{"compound": "monoclinic InAl₂As₃", "space_group": "Cc", "system": "(010) face, 12.3 Å thick layer", "method": "DFT (PBEsol)", "calculated minimum direct energy gap [eV]": 1.414}
{"compound": "orthorhombic Ga₅PAs₄", "space_group": "Imm2", "system": "(100) face, 4.0 Å thick layer", "method": "HSE06@PBE", "calculated minimum direct energy gap [eV]": 2.338, "experimental value": "GaP0.2As0.8 (alloy, F-43m): band gap 1.67 eV (polycrystal, 1e+17 carriers per cm³, 300 K, direct, electroreflectance)"}
{"compound": "orthorhombic HgSe (mercury selenide)", "space_group": "Pnma", "system": "two-dimensional crystal, thickness of 3 layers", "method": "HSE06+D3", "calculated minimum direct energy gap [eV]": 1.179, "hole effective mass (harmonic mean over directions) [m_0]": 0.214, "experimental value": "bulk HgSe (F-43m): band gap 0.0 eV (zero-gap material)"}
{"compound": "orthorhombic La₂OS₂", "space_group": "Cmc2₁", "system": "(010) face, 15.3 Å thick layer", "method": "hybrid DFT (HSE06)", "calculated minimum direct energy gap [eV]": 3.087}
{"compound": "delafossite ScCuO₂", "space_group": "R3̄m", "system": "(112̄0) face, 8.0 Å thick layer", "method": "DFT (r2SCAN)", "calculated minimum direct energy gap [eV]": 2.497, "experimental value": "bulk ScCuO2 (3-layer polytype, R-3m): optical gap 3.88 eV (powder, UV-vis absorption spectra)"}
{"compound": "orthorhombic InGaSSe", "space_group": "Pmn2₁", "system": "(100) face, 9.7 Å thick layer", "method": "DFT-LDA", "calculated minimum direct energy gap [eV]": 1.078}
{"compound": "hexagonal BaHfAs₂", "space_group": "P6₃/mmc", "system": "(112̄0) face, 8.0 Å thick layer", "method": "hybrid DFT (HSE06)", "calculated minimum direct energy gap [eV]": 0.793}
{"compound": "monoclinic CsI₄", "space_group": "P2₁/c", "system": "(001) face, 15.3 Å thick layer", "method": "hybrid DFT (HSE06)", "calculated minimum direct energy gap [eV]": 2.722}
{"compound": "rhombohedral CuGePS", "space_group": "R3m", "system": "(112̄0) face, 7.5 Å thick layer", "method": "hybrid DFT (HSE06)", "calculated minimum direct energy gap [eV]": 1.556}
{"compound": "monoclinic CsSnFBr₂", "space_group": "P2₁/m", "system": "(010) face, 8.7 Å thick layer", "method": "HISS+SOC", "remark": "doubtful: the cells may differ in a second way, such as a distortion that only some of them made, so their differences needn't come from the stated change", "calculated minimum direct energy gap [eV]": 4.278}
{"compound": "orthorhombic HfO₂ (hafnium oxide)", "space_group": "Pmn2₁", "system": "(100) face, 8.5 Å thick layer", "method": "DFT (PBEsol)", "calculated minimum direct energy gap [eV]": 3.024, "experimental value": "bulk HfO2 (monoclinic, P21/c): smallest direct gap 5.61 eV (powder, 300 K, diffuse reflectance)"}
{"compound": "AgBi3O4Br2", "space_group": "Amm2", "system": "(110) surface, 5.9 Å film", "method": "HSE12", "calculated minimum direct energy gap [eV]": 3.500}